First-principles data

[optB86b-vdW] NaSmP2S6 (P2_1/c): volume per atom = 21.6 Å^3/atom; vs expt.: volume = 21.80 Å³/atom (diffraction)
[rVV10] hexagonal LaBr3 (P6_3/m): lattice parameter a = 8.013 Å, cell length c = 4.566 Å; vs expt.: a = 7.965, c = 4.512 Å (diffraction)
[DFT-LDA] Co3Al2Si3O12 garnet: volume per atom = 9.0 Å^3/atom; vs expt.: volume = 9.40 Å³/atom (diffraction)
[HSEsol] hexagonal ReB2 (P6_3/mmc): Debye temperature θD = 774 K; vs expt.: Debye temperature = 731 K (hexagonal ReB2 type, 295 K, from elastic constants, resonant ultrasound spectroscopy)
[r²SCAN] MnV2O4 (Fd-3m): bulk elastic modulus = 177 GPa
[revTPSS] Na2O (Fm-3m): volume per atom = 14.3 Å^3/atom; vs expt.: volume = 14.25 Å³/atom (diffraction)
[r2SCAN+D4] MoBr3 (Pmmn): lattice parameter a = 6.152 Å, b-axis length = 11.529 Å, cell length c = 6.657 Å; vs expt.: a = 6.077, b = 11.442, c = 6.605 Å (298 K, diffraction, on the paper's own axes)
[revPBE+D3] CdI2-type VCl2 (P-3m1): volume per atom = 19.8 Å^3/atom
[B3LYP] delafossite CuGaO2: computed bandgap = 2.67 eV; vs expt.: band gap = 2.55 eV (powder, optical absorption)
[HSE] ThOTe (P4/nmm) (remark: it relaxed far from the starting structure): lattice parameter a = 4.016 Å, cell length c = 9.094 Å; vs expt.: a = 4.12, c = 7.56 Å (PbFCl type, X-ray diffraction)
[GGA-PBE] LaIr3 (R-3m): magnetic moment = 0.00 Bohr magnetons per atom
[PBE+D3] K2Zn(CN)4 (Fd-3m): volume per atom = 22.3 Å^3/atom; vs expt.: volume = 22.41 Å³/atom (diffraction)